First-principles data

According to GGA-PBEsol, Ti4O5 (No. 87) has a density of 5.10 g/cm³, an energy above competing phases of 39 meV/atom and a states at Fermi level of 0.39 per eV per atom.

At the r2SCAN+rVV10 level, a neutral Zn vacancy in MgCdZn2O4 (I-42m) shows a change of the net moment by a vacancy of 1.99 μB.

According to r²SCAN, MgZn2S3 (No. 36) has a shear modulus of 29 GPa and a Young's modulus of 76 GPa.

According to HSE, Zn3Mo2O9 (P21/m) has a least vertical distance from the electrons' band to the next, near its edge, in HSE06, up to 5 eV of 0.08 eV.

At the r²SCAN level, CaMg2Sb2 (P-3m1) shows a formation energy of -0.89 eV/atom.

According to HSE, Cd(C5H3O2N2)(N3) (P21/c) has a theoretical least direct gap of 3.29 eV.

At the r²SCAN level, Cd24Zn7VO32 (No. 8) shows a volume of 15.1 Å³/atom.

At the HSE level, As4Te4 (No. 14) shows a theoretical least direct gap of 1.18 eV and a theoretical band gap with spin-orbit coupling of 0.68 eV.

At the r2SCAN+rVV10 level, Sr2Ca2Mg (No. 139) shows an elongation of the equilibrium shape of 1, a flatness of the equilibrium shape of 1.07, a share of the equilibrium shape on its main form of face of 31 %, a mean surface energy of the equilibrium shape of 0.537 J/m², a formation energy of a 5 nm particle of 0.175 eV per atom and a sphericity of the equilibrium shape of 0.94.

At the r²SCAN level, the (101) surface of Be8Sn7GeAs16 (I-4) (remark: may be polar) shows a surface energy of 0.93 J/m2.

According to GGA-PBEsol, ScCo2Ga3 (P6/mmm) has a density of 7.22 g/cm³, an energy above competing phases of 43 meV/atom and a states at Fermi level of 0.94 per eV per atom.

At the r2SCAN+U level, Zn4Cr3P8O28Te (No. 1) shows a volume of 12.0 Å³/atom.

According to r²SCAN, interstitial Ne (Ne_i) in ordered Hf0.5Zr2.5N2 (No. 12) has a binding energy of one added Ne atom of -4.84 eV, a volume that one added Ne atom takes up of 9.6 Å³ and a change of the cell's net moment with one Ne atom added of 0.00 μB.

According to HSE, Cu4In3AlSe8 (No. 1) has a theoretical band gap of 1.08 eV. In the lab, CuIn0.75Al0.25Se2 (alloy, I-42d) shows a band gap of 1.25 eV (film, long-wavelength edge of solar-cell quantum efficiency).

At the r2SCAN+rVV10 level, Sr4UN4 (No. 12) shows a formation energy of -1.14 eV/atom.

At the HSE level, BaSnTeO6 (P312) shows a formation energy of -1.81 eV/atom.

At the RPBE level, Cr3Ir7 (11-2) (No. 12) (slab: large) shows an adsorption energy of H by RPBE of -0.582 eV.

According to r2SCAN+rVV10, CsCu3O2 (P-3m1) has a magnetic moment of 0.00 μB/atom.

At the rev-vdW-DF2 level, Bi2InTe4 (No. 166) shows a formation energy of -0.23 eV/atom.

At the r²SCAN level, chalcopyrite CuAlS2 (110) (remark: on (110), next to Al and S) shows a barrier to splitting adsorbed H2 in r2SCAN of 0.89 eV, a barrier to splitting gaseous H2 in r2SCAN of 0.816 eV, an energy of H2's fragments side by side in r2SCAN of -0.14 eV and a transition-state energy for splitting H2 in r2SCAN of 0.82 eV.

At the r2SCAN+rVV10 level, ZnBe2S3 (No. 36) shows a magnetic moment of 0.00 μB/atom.

According to r2SCAN+U, Ca8PbZnFe6Si16O48 (No. 5) has a formation energy of -2.91 eV/atom.

According to r2SCAN+rVV10, against HSE06's band edges, Cu substituting for Cd (CuCd) in HgCd2S3 (No. 9) has a defect's acceptor level, above the valence-band top of 0.94 eV and a defect's deepest level, from the nearer band edge of 0.58 eV.

At the DD-RSH-CAM with spin-orbit coupling level, CdGa4As4Se (No. 160) shows a theoretical band gap of 1.28 eV.

According to HSE, BiSb2Te3 (No. 164) has a theoretical band gap of 0.00 eV.

According to r²SCAN, Ag18ZnN6Se5O18 (No. 1) has a volume of 14.6 Å³/atom.

According to r²SCAN, Ag2CdIn (No. 25) has a mean energy of a set of vacancies of 0.29 eV.

According to the study of doping limits (r2SCAN, against HSE06's band edges), Nb9VO25 (I-4) has a n-type doping limit below the conduction-band bottom of -0.23 eV and a p-type doping limit above the valence-band top of 2.05 eV.

According to r²SCAN, the (100) surface of Tb3Al (Pm-3m) has a surface energy of 1.06 J/m2.

At the the study of doping limits (r2SCAN, against HSE06's band edges) level, Cu2MgIn2S5 (No. 8) shows a n-type doping limit below the conduction-band bottom of 0.16 eV and a p-type doping limit above the valence-band top of 0.15 eV.

According to r²SCAN, CsScO2 (No. 227) has a magnetic moment of 0.00 μB/atom.

At the r2SCAN+rVV10 level, Cu16Mg8FeSn7Te32 (No. 121) shows a magnetic moment of 0.06 μB/atom.